Computed values

According to HSE12s, the (11-20) surface plane of MgCuAs (No. 156) (8.2 Å film) (remark: doubtful: it includes the strain energy of another functional's geometry) has a γ_surf of 0.6 J m⁻².
At the r²SCAN+D3(BJ) level, the V_S^0 defect (site 4 of 4) in Hf2PtS4Se2 (No. 156) (36-atom cell) (remark: doubtful: the moment doesn't fit the electron count, so bands are partly filled on this k-mesh) shows a net spin magnetic moment per cell of 1.875 μ_B and a maximum site-projected spin moment of 0.203 μ_B.
At the PBEsol+DMFT level, La2Ni2Sn (P2/m) shows a largest long-lived d-shell local moment in the paramagnetic state of 0.052 μ_B, an instantaneous d-shell moment (maximum over sites) of 1.006 μ_B and a ratio of the quasiparticle effective mass to the band mass of 1.172.
At the MACE-MPA-0 (machine-learned potential) level, BaSi2 (No. 191) shows a volume per atom of 26 Å³/atom. Experiment gives it a volume of 26.87 Å³/atom (diffraction).
At the HSE06 level, Sr5Mg (No. 189) shows a theoretical energy band gap of 0.0 eV.
According to r2SCAN, the (100) surface plane of SrPdAgSi2 (No. 119) (6.5 Å film) has a γ_surf of 1.1 J m⁻².
At the r2SCAN level, Sb substituting for Ge in Mn2Ni3Ge (R-3m) (1 in 4) shows an a-axis length of 4.863 angstrom, a c-axis lattice parameter of 11.39 angstrom, a ⟨dNN⟩ (dopant site, 6-fold coordination) of 2.438 angstrom and a volume change per atom of 2.851 %.
At the PET-OMat-S (machine-learned potential) level, Na substituting for Mg (next to 1 S and 3 Se) in MgCdSSe (Cm) (1 in 8) shows a ΔE_sub of 1.5 eV.